Simulation summary

When a (11-20)-oriented WC-type molybdenum monophosphide surface (8.0 Å slab) is calculated with GGA-PBEsol, the work function is 4.58 eV.
We ran GGA-PBEsol on the (11-20) surface of sudburyite (PdSb) (P63/mmc) (6.1 Å film) and found that its work function is 4.62 eV.
When a (001)-oriented alpha-moly disilicide surface (I4/mmm) (15.6 Å slab) is calculated with r2SCAN meta-GGA, the work function is 4.58 eV. In the lab, MoSi2 (I4/mmm) shows a work function of 4.73 eV.
We ran PBE+D3 on a sheet of PbSi3C3Sn (remark: doubtful) and found that its work function is 4.08 eV.
We ran RPBE on the (001) surface of ReSTe (F-43m) (10.2 Å film) and found that its work function is 4.51 eV.
We ran GGA-PBEsol on P substituting for Se in a sheet of molybdenum(IV) selenide (MoSe<sub>2</sub>) (x_P = 12.5%) and found that its work function is 5.40 eV.
We ran DFT-LDA on the (11-20) facet of manganese bismuthide (MnBi) (P6<sub>3</sub>/mmc) (8.4 Å slab) and found that its work function is 4.43 eV.
We ran r2SCAN meta-GGA on the (010) surface of Ta3CN2 (Amm2) (13.5 Å film) and found that its work function is 4.60 eV.
We ran GGA-PBE on the (101) surface of CuAl2-type Ta2Ni (I4/mcm) (3.8 Å film) and found that its work function is 4.23 eV.
We ran GGA-PBE on a (001)-oriented MnVO<sub>4</sub> surface (P2<sub>1</sub>/c) (9.8 Å slab) and found that its work function is 5.37 eV.
When the (110) surface of LaAu (Pm-3m) (5.3 Å film) is calculated with GGA-PBE, the work function is 2.02 eV.
We ran r2SCAN meta-GGA on the (010) surface of TaNbAsP (Imm2) (8.5 Å film) and found that its work function is 4.68 eV.
We ran GGA-PBE on a (0001) film of Sb (about 15 Å thick, with As for the outermost Sb) (remark: doubtful) and found that its work function is 4.74 eV.
We ran optB86b-vdW on a (001) film of MoPt (about 10 Å thick ({10-10} on the underlying hexagonal axes), with Ag for the outermost Pt) and found that its work function is 5.07 eV.
We ran rev-vdW-DF2 on a (001)-oriented HfTa<sub>2</sub>C<sub>3</sub> surface (Cmcm) (9.0 Å slab) and found that its work function is 3.70 eV.
We ran DFT-LDA on a freestanding sheet of TiTeSe (remark: doubtful) and found that its work function is 5.01 eV.
We ran RPBE on a (110)-oriented NbMo surface (Pm-3m) (13.7 Å slab) and found that its work function is 3.99 eV.
We ran r2SCAN meta-GGA on a (10-10)-oriented NiAs-type SnCu surface (3.6 Å slab) (remark: doubtful) and found that its work function is 4.44 eV.
We ran DFT-LDA on a (001)-oriented ScZr<sub>2</sub>C<sub>3</sub> surface (I4/mmm) (6.9 Å slab) and found that its work function is 4.69 eV.
We ran DFT-LDA on a (11-20)-oriented TiCrC<sub>2</sub> surface (R-3m) (4.4 Å slab) (remark: doubtful) and found that its work function is 4.37 eV.
We ran GGA-PBEsol on a (100)-oriented CaMnCoP<sub>2</sub> surface (I-4m2) (5.7 Å slab) (remark: doubtful) and found that its work function is 4.14 eV.
We ran GGA-PBE on a (110) film of MgRh (about 11 Å thick) and found that its work function is 4.32 eV.
When a (100)-oriented MnP-type cobalt monophosphide surface (10.0 Å slab) is calculated with DFT-LDA, the work function is 5.35 eV.
We ran r2SCAN meta-GGA on a (110)-oriented B2 LiHg surface (11.5 Å slab) and found that its work function is 3.69 eV.
When a (001)-oriented rock-salt yttrium monoarsenide surface (14.6 Å slab) is calculated with GGA-PBEsol, the work function is 4.30 eV.
We ran GGA-PBE on a (100)-oriented HfZrSi<sub>2</sub> surface (Pmn2<sub>1</sub>) (7.5 Å slab) and found that its work function is 3.55 eV.
We ran GGA-PBEsol on a (110)-oriented rutile-type tungsten(IV) oxide surface (14.0 Å slab) and found that its work function is 5.20 eV. In experiments on WO2 (P21/c), the work function is 4.95 eV.
When a (100)-oriented orthorhombic nickel monogermanide surface (8.0 Å slab) is calculated with GGA-PBEsol, the work function is 4.71 eV.
We ran DFT-LDA on a (111)-oriented bcc elemental tantalum surface (12.5 Å slab) and found that its work function is 4.14 eV. Measurements on it find a work function of 4 eV (single crystal, (111) face, linear temperature fit extrapolated to 0 K, thermionic emission).
We ran GGA-PBE on a (100)-oriented PbPd<sub>2</sub>As<sub>2</sub> surface (P4/nmm) (6.6 Å slab) and found that its work function is 4.34 eV.
When a freestanding sheet of 2H-tantalum disulphide (4-layer) is calculated with r2SCAN+rVV10, the work function is 6.12 eV. In the lab, TaS2 (P63/mmc) shows a work function of 5.6 eV.
When a (100)-oriented PtPdSi<sub>2</sub> surface (Pmn2<sub>1</sub>) (8.8 Å slab) is calculated with AM05, the work function is 4.82 eV.